Ni8N (space group Fm-3m) was studied in DFT (LDA) (remark: doubtful: it includes the strain energy of another functional's geometry), where its formation energy per atom equals -0.01 eV/atom.

TeAsI (space group P3m1, No. 156) was studied in r2SCAN+D3(BJ), where its formation energy per atom equals -0.24 eV/atom.

Within DFT-PBEsol, Na2BePbP2 (space group P3m1) is found to have a formation energy per atom of -0.27 eV/atom.

La2PdAgO6 (space group R-3, No. 148) was studied in SOGGA (remark: doubtful: it includes the strain energy of another functional's geometry), where its formation energy per atom equals -1.90 eV/atom.

Within DFT-r2SCAN, AgInSTe (space group R3m, No. 160) is found to have a formation energy per atom of -0.33 eV/atom.

Within MACE-MPA-0 (machine-learned potential), KBiZr2O6 (space group R3) is found to have a formation energy per atom of -2.72 eV/atom.

Within DFT-PBEsol, Sc4RuCu2Zn (space group R-3m) is found to have a formation energy per atom of -0.39 eV/atom.

Within PET-OMat-S+D3(BJ) (machine-learned potential), Au2HgSiS2Se2 (space group Fmm2, No. 42) is found to have a formation energy per atom of -0.16 eV/atom.

BaAl2SnO6 (space group P4/mmm, No. 123) was studied in DFT-PBEsol, where its formation energy per atom equals -2.37 eV/atom.

CaV3O6 (space group R3m) was studied in PBE+U, where its formation energy per atom equals -2.29 eV/atom.

Within DFT-PBEsol, Ag7AuGa2Sb (space group Cm, No. 8) is found to have a formation energy per atom of -0.02 eV/atom.

Sc2GeSe (space group P3m1, No. 156) was studied in OFR2, where its formation energy per atom equals -1.25 eV/atom.

Ag2InAsS4 (space group Ama2, No. 40) was studied in DFT-PBEsol, where its formation energy per atom equals -0.19 eV/atom.

Within DFT-r2SCAN, EuMnAlIn2 (space group P4/mmm, No. 123) (remark: doubtful) is found to have a formation energy per atom of -0.15 eV/atom.

Within RPA@r2SCAN, YRu (space group P6_3/mmc, No. 194) is found to have a formation energy per atom of -0.20 eV/atom.

Within PET-OMat-S (machine-learned potential), Ni2AgSn (space group F-43m) is found to have a formation energy per atom of 0.09 eV/atom.

Experimentally, CsPbI3 (Pnma) has a formation enthalpy of -538.9 kJ/mol, or -1.117 eV/atom (solution calorimetry in DMSO). Within MACE-MPA-0 (machine-learned potential), caesium lead iodide (space group Cmcm, No. 63) is found to have a formation energy per atom of -1.19 eV/atom.

In3N2P (space group Cmc2_1, No. 36) was studied in SCAN+rVV10 (remark: doubtful: it includes the strain energy of another functional's geometry), where its formation energy per atom equals -0.13 eV/atom.

Within DFT-PBEsol, Zr5TaSi4 (space group P4/m, No. 83) is found to have a formation energy per atom of -0.93 eV/atom.

TbSF (space group P4/nmm, No. 129) was studied in MS-B86bl (remark: doubtful: it includes the strain energy of another functional's geometry), where its formation energy per atom equals -2.81 eV/atom.

Within PET-MAD-S 1.6+D3(BJ) (machine-learned potential), CCl3F3Ge (space group C2/m) is found to have a formation energy per atom of -1.40 eV/atom.

Ti3N2 (space group R-3c, No. 167) was studied in DFT-PBEsol, where its formation energy per atom equals -1.66 eV/atom.

Ca4Hf3O10 (space group I4/mmm, No. 139) was studied in DFT-PBEsol, where its formation energy per atom equals -3.27 eV/atom.

ZrCrIr6 (space group P4/mmm, No. 123) was studied in DFT-PBEsol, where its formation energy per atom equals -0.44 eV/atom.

Within DFT-r2SCAN, Nb3Ru4Ti (space group I4/mmm, No. 139) (remark: doubtful: it includes the strain energy of another functional's geometry) is found to have a formation energy per atom of -0.39 eV/atom.

AlTa2Nb4 (space group C2/m, No. 12) was studied in DFT-r2SCAN, where its formation energy per atom equals -0.07 eV/atom.

Sc2PBi (space group P6_3/mmc, No. 194) was studied in PET-OMat-S (machine-learned potential), where its formation energy per atom equals -1.08 eV/atom.

Within DFT-r2SCAN, Pb3HgSe2Te2 (space group R-3m, No. 166) is found to have a formation energy per atom of -0.42 eV/atom.

CoCrRhSe4 (space group Cm) was studied in DFT-PBEsol, where its formation energy per atom equals -0.39 eV/atom.

Within vdW-DF3-opt2, ZnSiSbP (space group I2_12_12_1, No. 24) is found to have a formation energy per atom of -0.06 eV/atom.

Within LAK, AgScSe2 (space group P4_2/m, No. 84) is found to have a formation energy per atom of -1.07 eV/atom.

Within DFT (LDA), Co2Ni (space group P-3m1) (remark: doubtful: it includes the strain energy of another functional's geometry) is found to have a formation energy per atom of 0.01 eV/atom.